Simulation summary

EuHg (Pm-3m); PET-OMat-S (machine-learned potential); volume per atom 29.6 Å^3/atom; vs observed: volume 29.21 Å³/atom (diffraction)
Al₂B₃P₄As (#160), ε_biax = -3% in the (0001) plane; HSE06 hybrid DFT; calculated E_gap 0.41 eV
AgAuLa₂Mg₄ (#6); r2SCAN meta-GGA; formation enthalpy -0.40 eV atom⁻¹
Al₂Ru₇ (#164); DFT (PBEsol); volume per atom 13.6 Å^3/atom
3C-silicon carbide (#216), ε_biax = +2% in the (111) plane; DFT (PBEsol); volume per atom 10.7 Å^3/atom; vs observed: unstrained SiC (F-43m): volume 10.35 Å³/atom (diffraction)
MnRh5Ni2 (I4/mmm); DFT (PBEsol); formation enthalpy -0.03 eV atom⁻¹
Fe₁₃Ge₃ (#221), ε_biax = -0.75% in the (001) plane; DFT (PBEsol); calculated E_gap 0.00 eV
Nb2AuAl (I4/mmm); PET-MAD-S 1.6 (machine-learned potential); volume per atom 16.7 Å^3/atom
PtNb (#166); PET-OMAD-S (machine-learned potential); bulk modulus K 209 GPa
Al₃Ga₂Sc₃P₈ (#35), ε_biax = +1.6% in the (001) plane; HSE06 hybrid DFT; calculated E_g (direct) 1.800 eV
CoMoTaTi (#44); r2SCAN+rVV10; net magnetic moment μ 0.34 Bohr magnetons per atom
Ni₃PdB₂ (#42); SCAN (remark: doubtful: it includes the strain energy of another functional's geometry); formation enthalpy -0.18 eV atom⁻¹
Mn₂Al₂BaO₈ (#147); revPBE0; net magnetic moment μ 0.46 Bohr magnetons per atom
Al₄InN₂As₃ (#160), in the InGa₄N₂As₃ lattice; r2SCAN meta-GGA; density of states N(E) averaged over approximately E_F ± 0.2 eV 0.065 states/eV per atom
Co₂Fe₂Mn₃ (#8); PET-OMat-S (machine-learned potential); formation enthalpy 0.07 eV atom⁻¹
B2 PdMn (#221), ε_biax = -2.4% in the (001) plane; OFR2 (remark: not the ground state; doubtful); E_strained − E_unstrained -7.462 meV/atom
AgScSiSe4 (I-4); HSE06 hybrid DFT; formation enthalpy -0.87 eV atom⁻¹
anti-K2NiF4-type Bi₂Ca₄O, [100] axis strained uniaxially by +1%; WC; direction-averaged hole mass m_h (harmonic mean) 0.171 mₑ; E_strained − E_unstrained 0.733 meV/atom; uniaxial stress σ (positive in tension) 0.894 GPa
willemite-II Si3N4 (I-43d), +0.5% biaxial strain in the (001) plane; GFN1-xTB (tight binding) (remark: doubtful); direction-averaged hole mass m_h (harmonic mean) 2.382 mₑ
BiAuSr (#187); r2SCAN+SOC; density of states N(E) averaged over approximately E_F ± 0.2 eV 0.197 states/eV per atom; mean magnitude of the group velocity on the Fermi surface 3.054 10⁵ m/s
B2 GaCo (#221), ε_biax = -0.75% in the (111) plane; AM05; volume per atom 11.3 Å^3/atom; vs observed: unstrained GaCo (Pm-3m): volume 11.92 Å³/atom (diffraction)
2H-silicon, +2.25% [0001]/[1-100] shear strain; modified Tersoff (force field); E_strained − E_unstrained 1.866 meV/atom; σ_shear 1.322 GPa
WC-type niobium nitride, +3% [0001]/[11-20] shear strain; DFT-LDA; calculated E_gap 0.00 eV; vs observed: unstrained NbN (Fm-3m): band gap 0 eV (a metal, no gap)
HgMn₅S₄Se₂ (#156), in the Cd₅HgS₄Se₂ lattice; HSE06 hybrid DFT; largest local magnetic moment (spin contribution) 4.591 Bohr magnetons